HSE06+D3 run on Si₂H₂Cl₄ (space group P2₁/c), at 3 GPa finished: volume per atom = 19.5 Å^3/atom
DFT (r2SCAN) run on CsTcF₆ (space group R-3m), +3% biaxial strain in the (0001) plane finished: strain energy = 1.522 meV atom⁻¹, half-trace of the in-plane stress tensor (compression negative) = 0.662 GPa
DFT (PBEsol) run on Ta₅Mo (space group Cmmm) finished: volume per atom = 17.2 Å^3/atom
hybrid DFT (HSE06) run on WPdTe₃Se (space group P3m1) (remark: doubtful: it includes the strain energy of another functional's geometry) finished: formation energy from the elements = -0.04 eV atom⁻¹
rVV10 run on C₃H₅N₉ (space group P-1) finished: m_e* = 2.43 m₀
MACE-MPA-0 (machine-learned potential) run on Mn5Ga2Ge (space group I-4m2) (remark: not the ground state) finished: volume per atom = 13.1 Å^3/atom
WC run on Nb₅WCo₄ (space group P4/mmm) finished: electronic DOS in a window of about ±0.2 eV centered on the Fermi energy = 1.118 states/eV per atom
GAM run on ordered GaAs₀.₄Sb₀.₆ (space group I-4m2) finished: volume per atom = 28.8 Å^3/atom
PBE0 run on SrPbW₂O₈ (space group I-4) finished: calculated E_g (direct) = 5.985 eV
evGW0@r²SCAN run on CuNCO (space group Pm) finished: strong optical absorption onset E_onset at 10 μm⁻¹ = 2.510 eV, reflectance R at λ = 589 nm = 22.91 %, refractive index at 589 nm = 2.837, extinction coefficient k at 589 nm = 0.005, refractive index at 193 nm = 1.888, extinction coefficient k at 193 nm = 1.632
r²SCAN+D3(BJ) run on C₇H₁₀O₅ (space group P2₁), at 6 GPa finished: calculated band-gap energy = 4.72 eV
DFT (PBEsol) run on UPSe (space group P4/nmm) finished: net magnetic moment μ = 0.67 μB per atom [experimental value: UPSe (I4/mmm): saturation moment per atom = 0.3433 μB (5 K, spontaneous moment from easy-axis magnetisation)]
HSE06@PBE run on LaTlTe₂ (space group R-3m) finished: calculated band-gap energy = 1.44 eV
DFT (r2SCAN) run on RbAlP (space group C2/m) finished: v_t (polycrystal) = 2.640 km/s, elastic-constant Debye temperature T_D = 294.2 K
hybrid DFT (HSE06) run on SrSnO₃ (space group Imma), -1% biaxial strain in the (100) plane finished: calculated band-gap energy = 3.65 eV [experimental value: SrSnO3 (Pnma): optical gap = 3.88 eV (298 K, direct allowed, undoped sample, UV-visible absorption)]
DFT (r2SCAN) run on Co3Cu2 (space group R-3m) finished: net magnetic moment μ = 1.08 μB per atom
rVV10 run on C₁₆H₂₀Te₂ (space group P-1) finished: volume per atom = 10.2 Å^3/atom
DFT (r2SCAN) run on La3Pd4Cu4 (space group Immm), +1.5% uniaxial strain along [100] finished: electronic DOS in a window of about ±0.4 eV centered on the Fermi energy = 0.424 states/eV per atom, strain energy = 1.218 meV atom⁻¹, uniaxial normal stress (compression negative) = 1.318 GPa
HSE06+BSE run on CaHfPb2O6 (space group F-43m) finished: reflectance R at λ = 589 nm = 16.57 %, refractive index at 589 nm = 2.373
DFT (LDA) run on BaIn₆Al₂ (space group P4/mmm) finished: calculated band-gap energy = 0.00 eV
DFT (LDA) run on CaAlBr₆ (space group Fm-3m) finished: calculated band-gap energy = 0.00 eV
hybrid DFT (HSE06) run on K₂SCl₄Br₂ (space group I4/mmm) finished: calculated band-gap energy = 2.46 eV
DFT (PBEsol) run on La2Ag3Sn6 (space group I4mm) finished: electronic DOS in a window of about ±0.4 eV centered on the Fermi energy = 0.417 states/eV per atom
DFT (r2SCAN) run on KAsHf2O6 (space group Amm2), at 3 GPa finished: volume per atom = 13.5 Å^3/atom
DFT (r2SCAN) run on Ti₅Se₄ (space group I4/m), at 2.5 GPa finished: unit cell dimension a = 9.597 Å, length of lattice vector c = 3.466 Å, density ρ = 5.777 g/cc, average nearest-neighbor distance = 2.584 Å, minimum first-shell distance around Se = 2.572 Å, distance from Se to its farthest first-shell neighbor = 2.679 Å
hybrid DFT (HSE06) run on ordered RbMo₀.₅W₀.₅Cl₆ (space group R-3m), +4.5% biaxial strain in the (0001) plane, other dimensions held finished: largest local spin magnetic moment μ_spin = 0.875 Bohr magnetons
DFT (LDA) run on Al₂TeS₄ (space group C2/m), +1.5% shear strain between [010] and [100] finished: m_e* = 0.38 m₀
PBE0 run on α-MnMoO4-type CrVO₄ (space group C2/m) finished: calculated band-gap energy = 4.05 eV [experimental value: CrVO4 (phase II): band gap = 2.6 eV]
DFT (LDA) run on UFeAl (space group P-62m) finished: net magnetic moment μ = 0.00 μB per atom
DFT (PBEsol) run on ordered Ba₀.₅Sr₀.₅Bi₂O₆ (space group C2/m), -1.6% biaxial strain in the (001) plane finished: strain energy = 2.862 meV atom⁻¹, half-trace of the in-plane stress tensor (compression negative) = -1.553 GPa
hybrid DFT (HSE06) run on Hg₂Zn₅S₇ (space group I-4m2), -1% biaxial strain in the (001) plane finished: unit cell dimension a = 3.877 Å, length of lattice vector c = 39.81 Å, density ρ = 5.285 g/cc, average nearest-neighbor distance = 2.392 Å, minimum first-shell distance around S = 2.349 Å, distance from S to its farthest first-shell neighbor = 2.538 Å
DFT (r2SCAN) run on PdCo₂Pt₅Ni₂ (space group P2/m), +2% uniaxial strain along [100] finished: distance from Ni to its farthest first-shell neighbor = 2.763 Å, average lateral strain = -0.531 %